tetragonal BIr4Mg2Sc2 (I4/mmm), (101) surface plane, 4.7 Å thick film / GAM / D(E) averaged from about 0.2 eV below to about 0.2 eV above E_F 0.560 states/eV per atom
hexagonal GaTiZn (P-6m2), (11-20) surface plane, 16.7 Å thick film / r2SCAN meta-GGA / D(E) averaged from about 0.2 eV below to about 0.2 eV above E_F 0.479 states/eV per atom
monoclinic HfS4Sb (C2/m), 2D sheet, 1 monolayer / HSE06+D3(BJ) / D(E) averaged from about 0.2 eV below to about 0.2 eV above E_F 0.275 states/eV per atom
monoclinic Mn2NbS6 (C2/m), 2D sheet, 2 layers thick / r2SCAN+D3(BJ) / D(E) averaged from about 0.2 eV below to about 0.2 eV above E_F 0.317 states/eV per atom / spin polarisation near the Fermi level -65.98 % / largest single-site spin moment (m_max) 2.876 μB
tetragonal AgAlGa2La (I-4m2), (100) surface plane, 8.5 Å thick film / HSE06 hybrid DFT / D(E) averaged from about 0.2 eV below to about 0.2 eV above E_F 0.335 states/eV per atom
tetragonal Hf4N4V (I4/m), (110) surface plane, 9.8 Å thick film / r2SCAN meta-GGA / D(E) averaged from about 0.2 eV below to about 0.2 eV above E_F 0.445 states/eV per atom
orthorhombic GaLa2Ni2 (Cmmm), (100) surface plane, 7.9 Å thick film / rMS-RPBEl / D(E) averaged from about 0.2 eV below to about 0.2 eV above E_F 0.755 states/eV per atom
Cu4La3Pt2, (001) surface slab, ~8 Å slab cut parallel to {10-11} of the hexagonal parent structure, with Au occupying the outermost Cu sites / vdW-DF / D(E) averaged from about 0.2 eV below to about 0.2 eV above E_F 0.561 states/eV per atom
monoclinic Pd8SSi2 (C2/m), (110) surface plane, 3.8 Å thick film / r2SCAN meta-GGA / D(E) averaged from about 0.2 eV below to about 0.2 eV above E_F 0.475 states/eV per atom
double perovskite CoO6Sr2W (I4/m) / DFT (PBEsol) (remark: not the ground state) / D(E) averaged from about 0.2 eV below to about 0.2 eV above E_F 0.458 states/eV per atom / spin polarisation near the Fermi level -99.33 % / largest single-site spin moment (m_max) 2.562 μB [experimental value: CoO6Sr2W (P21/c): ordered moment = 2.35 μB (powder, for Co, 4 K, neutron diffraction)]
tetragonal Ni4PdSc5 (P4/mmm), (110) surface plane, 8.9 Å thick film / DFT (PBEsol) / D(E) averaged from about 0.2 eV below to about 0.2 eV above E_F 0.692 states/eV per atom
AgRu5Y6, (001) surface slab, ~7 Å slab cut parallel to {110} of the cubic parent structure, with Rh occupying the outermost Ru sites / r2SCAN meta-GGA (remark: doubtful) / D(E) averaged from about 0.2 eV below to about 0.2 eV above E_F 0.604 states/eV per atom
tetragonal BaBi2Mn2 (I4/mmm), (100) surface plane, 6.8 Å thick film / HSE12 (remark: not the ground state) / D(E) averaged from about 0.2 eV below to about 0.2 eV above E_F 0.162 states/eV per atom / largest single-site spin moment (m_max) 4.371 μB
CoRuY2, (110) surface slab, thickness ~7 Å, Fe replacing the outermost Co atoms / DFT (PBEsol) / D(E) averaged from about 0.2 eV below to about 0.2 eV above E_F 1.407 states/eV per atom / spin polarisation near the Fermi level -59.17 % / largest single-site spin moment (m_max) 2.445 μB
hexagonal Al3Hf2Ru (P63/mmc), (10-10) surface plane, 9.0 Å thick film / DFT (PBEsol) / D(E) averaged from about 0.2 eV below to about 0.2 eV above E_F 0.840 states/eV per atom
trigonal Al2CuNi2 (P3m1) / r2SCAN meta-GGA / D(E) averaged from about 0.2 eV below to about 0.2 eV above E_F 0.499 states/eV per atom
La3GeN (P4/mbm), (100) surface, 7.0 Å film / DFT (PBEsol) / D(E) averaged from about 0.2 eV below to about 0.2 eV above E_F 1.246 states/eV per atom
Ni2Sn3, (0001) surface slab, thickness ~12 Å, Al replacing the outermost Sn atoms / r2SCAN meta-GGA (remark: doubtful) / D(E) averaged from about 0.2 eV below to about 0.2 eV above E_F 0.444 states/eV per atom
tetragonal CoRu2Sc3 (P4/mmm), (110) surface plane, 8.9 Å thick film / r2SCAN+rVV10 / D(E) averaged from about 0.2 eV below to about 0.2 eV above E_F 0.918 states/eV per atom
cubic HgTl (Pm-3m) / SG4 / D(E) averaged from about 0.2 eV below to about 0.2 eV above E_F 0.486 states/eV per atom / mean Fermi speed 11.90 10⁵ m/s
tetragonal CuPtSc (I4mm), (100) surface plane, 8.4 Å thick film / MVS / D(E) averaged from about 0.2 eV below to about 0.2 eV above E_F 0.415 states/eV per atom
WCrB (Immm), (100) surface, 4.6 Å film / HISS / D(E) averaged from about 0.2 eV below to about 0.2 eV above E_F 0.351 states/eV per atom
orthorhombic MnTiV2 (Immm), (100) surface plane, 8.8 Å thick film / DFT-LDA / D(E) averaged from about 0.2 eV below to about 0.2 eV above E_F 1.070 states/eV per atom / spin polarisation near the Fermi level 18.85 % / largest single-site spin moment (m_max) 3.297 μB
Sc3Ta2NbC6, (010) film, about 14 Å thick ({11-20} on the underlying hexagonal axes), with Zr for the outermost Sc / DFT (PBEsol) / D(E) averaged from about 0.2 eV below to about 0.2 eV above E_F 0.295 states/eV per atom
tetragonal B2Mn3 (P4/mbm), (101) surface plane, 3.8 Å thick film / HISS / D(E) averaged from about 0.2 eV below to about 0.2 eV above E_F 0.233 states/eV per atom / spin polarisation near the Fermi level 20.50 % / largest single-site spin moment (m_max) 3.897 μB
tetragonal PdV (P4/nmm) / DFT (PBEsol) / D(E) averaged from about 0.2 eV below to about 0.2 eV above E_F 0.978 states/eV per atom
hexagonal Ca3Sn (P63/mmc), (0001) surface plane, 5.6 Å thick film / DFT (PBEsol) / D(E) averaged from about 0.2 eV below to about 0.2 eV above E_F 1.212 states/eV per atom
tetragonal CaLa4Y (P4/mmm), (110) surface plane, 10.4 Å thick film / HSEsol / D(E) averaged from about 0.2 eV below to about 0.2 eV above E_F 1.203 states/eV per atom
orthorhombic Ir5Pt (Cmmm), (100) surface plane, 7.7 Å thick film / MS0 (remark: doubtful) / D(E) averaged from about 0.2 eV below to about 0.2 eV above E_F 1.343 states/eV per atom
BaNi2Si, (100) surface slab, with a thickness of about 10 Å / DFT (PBEsol) / D(E) averaged from about 0.2 eV below to about 0.2 eV above E_F 0.594 states/eV per atom
cubic PPd2 (Fm-3m) / DFT (PBEsol) / D(E) averaged from about 0.2 eV below to about 0.2 eV above E_F 0.678 states/eV per atom / mean Fermi speed 5.708 10⁵ m/s / arithmetic mean of the Voigt and Reuss shear moduli 40.86 GPa / Young's modulus (Voigt–Reuss–Hill average) 114.1 GPa / second-order elastic constant C11 226.7 GPa / second-order elastic constant C12 160.6 GPa
rhombohedral Ba8IrSr6 (R-3), (11-20) surface plane, 11.4 Å thick film / DFT (PBEsol) / D(E) averaged from about 0.2 eV below to about 0.2 eV above E_F 1.238 states/eV per atom